Computed values

| compound | space group | case | method | remark | result | measured |
|---|---|---|---|---|---|---|
| fergusonite LaNbO4 | C2/c | Zr_{La} | r2SCAN with HSE06 band edges | further charges may be stable | zero-phonon energy for hole capture at a centre of charge 0 4.31 eV; lattice reorganization energy λ (h⁺ capture, initial q = 0) 0.96 eV; mean energy of the phonons coupled to hole capture by a centre of charge 0 74 meV; lower-bound Huang-Rhys factor for capture of a hole by the defect with charge 0 13.1; classical barrier for nonradiative hole capture in charge state 0 2.91 eV; emission peak energy for radiative hole capture in charge state 0 3.35 eV | - |
| triclinic Al11O15N | P1 | V_{O}, position 1a, x/a = 0.5, y/b = 1.0, z/c = 0.25 | r2SCAN with HSE06 band edges | further charges may be stable | zero-phonon energy for hole capture at a centre of charge 0 3.06 eV; lattice reorganization energy λ (h⁺ capture, initial q = 0) 1.60 eV; mean energy of the phonons coupled to hole capture by a centre of charge 0 68 meV; lower-bound Huang-Rhys factor for capture of a hole by the defect with charge 0 23.7; classical barrier for nonradiative hole capture in charge state 0 0.33 eV; emission peak energy for radiative hole capture in charge state 0 1.46 eV | - |
| (001) orthorhombic TaCrP surface | Pnma | Cr termination above P | r2SCAN | - | local moment on the chromium atoms nearest the surface 3.41 μB | - |
| (011) orthorhombic KLi2BO3 surface | Pnma | K termination above Li and O, from the bulk band edges | r2SCAN | - | electron affinity (EA) -2.09 eV | - |
| alpha-MoTe2 | - | Co_{Mo} | HSE06 | - | E_ZPL (electron capture, initial charge 0) 0.61 eV; relaxation energy E_rel (electron capture, initial charge 0) 0.11 eV; mean phonon energy Eph for capture of an electron by the 0 charge state 15 meV; lower bound on the HR factor for electron capture at charge 0 7.4; classical electron capture barrier for charge state 0 0.55 eV; luminescence peak if a centre of charge 0 captures an electron radiatively 0.50 eV | - |
| (111) triclinic MgSnF4 surface | P-1 | SnF termination above F, from the bulk band edges | r2SCAN | - | electron affinity (EA) 1.98 eV | - |
| tetragonal ErBi2O4Cl | P4/mmm | Mg_{Er} | r2SCAN with HSE06 band edges | - | emission bandwidth at 300 K for electron capture by a center of charge 0 0.56 eV | - |
| Fe6Ge2B | P-62m | (0001) surface, ending in Fe3Ge2 over Fe3B | r2SCAN | - | electron work function 4.53 eV | - |
| (11-1) monoclinic Ag3O4 surface | P2_1/c | O (out of AgO) termination above Ag (out of AgO) and O | r2SCAN | - | electron work function 6.17 eV | - |
| tetragonal Rb2NaHoF6 | I4/m | Ba_{Rb} | r2SCAN with HSE06 band edges | further charges may be stable | unpaired-electron count n_unp at a net charge of +1 0.00; unpaired-electron count n_unp at a net charge of 0 1 | - |
| triclinic ScPSe3S | P-1 | Br_{Se}, 2i position, fractional coordinates 0.41, 0.26, 0.37 | HSE06 | - | ε(1+/0) − Ev 1.35 eV; Ec − ε(1+/0) 0.66 eV; ε(0/1−) − Ev 1.41 eV; Ec − ε(0/1−) 0.59 eV | - |
| (10-2) monoclinic C4H6Mn2O6 surface | P2_1/c | H termination above O | r2SCAN+U+rVV10 | - | E_surf 0.32 J/m^2 | - |
| (2-1-14) trigonal CoSnTeO6 surface | P-31c | half a layer of O termination above half a layer of O and O | r2SCAN+U | - | surface relaxation Δz of the outer O atoms (relative to the slab center, outward positive) -0.09 Å | - |
| Cu2MgSiTeSe3 | Cm | Li on Mg's site | r2SCAN with HSE06 band edges | - | ε(0/1−) − Ev 0.08 eV; Ec − ε(0/1−) 1.70 eV | - |
| Tb3WO6(BO3) | P63 | (11-20) surface, ending in Tb over TbO2, from the bulk band edges | r2SCAN | 4f levels left out | IP 5.81 eV | - |
| hexagonal Ca(OH)Cl | P6_3mc | N_{O} | HSE06 | - | ε(3+/2+) − Ev 0.57 eV; Ec − ε(3+/2+) 6.32 eV; ε(2+/1+) − Ev 1.20 eV; Ec − ε(2+/1+) 5.70 eV; ε(1+/0) − Ev 2.24 eV; Ec − ε(1+/0) 4.66 eV | - |
| tetragonal Cu2InAlTe4 | I-42m | V_{Al}, under the most favorable growth conditions for the defect | r2SCAN+rVV10 with HSE06 band edges | - | midgap formation energy 1.40 eV | - |
| SiGe | - | Br diffusing interstitially, ordered zinc-blende, charge state -1 | CCSD(T) embedded in RPA+ | The program warned of gap_may_close; not checked against measurements | 3D migration barrier 1.32 eV | - |
| monoclinic HfTe3 | P2_1/m | Cu as a dilute alloying solute | r2SCAN+rVV10 | it replaces Te | solution energy at the solubility limit 0.70 eV; ΔV 2.7 Å³ per solute atom | - |
| CaF2 | Fm-3m | Na on Ca's site next to O on F's site | HSE06 | the host may rearrange around Na_Ca–O_F(0) | association energy (neutral pair from neutral constituents, positive if bound) 1.90 eV | - |
| (0001) hexagonal Mo2N surface | P6_3/mmc | half a layer of N termination above Mo | r2SCAN | - | electron work function 5.57 eV | Mo2N (phase not stated): work function 5.33 eV |
| LaSc0.375V0.625O3 | P2_1/c | disordered solid solution | r2SCAN+U | - | average magnitude of the local V spin moment (atomic spheres) 1.49 μB | - |
| tetragonal CaB2C2 | I4/mcm | - | r2SCAN | - | dNN(B–C) 1.53 Å; dNN(Ca–C) 2.73 Å | - |
| In4As3P | P-43m | As vacancy | r2SCAN+rVV10 with HSE06 band edges | further charges may be stable | ε(1+/1−) − Ev 0.57 eV; Ec − ε(1+/1−) 0.09 eV | - |
| (103) tetragonal Ni2Pt3Zn surface | P4/mmm | Ni2Pt3Zn termination above Ni2Pt3Zn | r2SCAN | - | local moment on the nickel atoms nearest the surface 1.12 μB; local moment on the platinum atoms nearest the surface 0.24 μB | - |
| (001) monoclinic Ca4GaNbO8 surface | P2_1/c | O termination above O and CaO, from the bulk band edges | r2SCAN | - | electron affinity (EA) 1.81 eV | - |
| (010) triclinic Ba2Cu2FeF12 surface | P-1 | F termination above F and BaCuF | r2SCAN | - | E_surf 0.64 J/m^2 | - |
| (111) NbRuSb half-Heusler surface | - | Sb termination above Ru and, on the other side, Nb termination above Ru | r2SCAN | - | surface energy γ̄ (mean of top and bottom surfaces) 1.98 J/m^2; average of the principal surface stresses (mean of both faces, tension positive) 0.8 N/m | - |
| monoclinic ZnAs2 | - | - | r2SCAN | - | formation energy from the elements -0.22 eV atom⁻¹ | formation enthalpy -73.61 kJ/mol (emf of a molten-salt cell) |
| zinc-blende AlAs | F-43m | Be on Al's site next to interstitial H | HSE06 | Be_Al–H_i(-2) is lower with its parts further apart | association energy (Be_{Al}^{1-} + H_{i}^{1-} ⇌ (Be_{Al}-H_{i})^{2-}, positive if bound) -0.39 eV | - |
| monoclinic Ca2Sb2S5 | P2_1/c | Te_{Sb}, 4e site, x = 0.38, y = 0.66, z = 0.95, in the growth limit that most favours the defect | r2SCAN+rVV10 with HSE06 band edges | further charges may be stable | E_form at the VBM (q = +1) -0.34 eV; E_form at the VBM (q = 0) 0.91 eV; E_form at the VBM (q = -1) 2.03 eV; E_form at the VBM (q = -2) 3.72 eV; E_form at the VBM (q = -3) 5.11 eV | - |
| CaWO4 | I41/a | Li on Ca's site | r2SCAN with HSE06 band edges | - | unpaired-electron count n_unp at a net charge of +1 0.00; unpaired-electron count n_unp at a net charge of 0 1; unpaired-electron count n_unp at a net charge of -1 0.00 | - |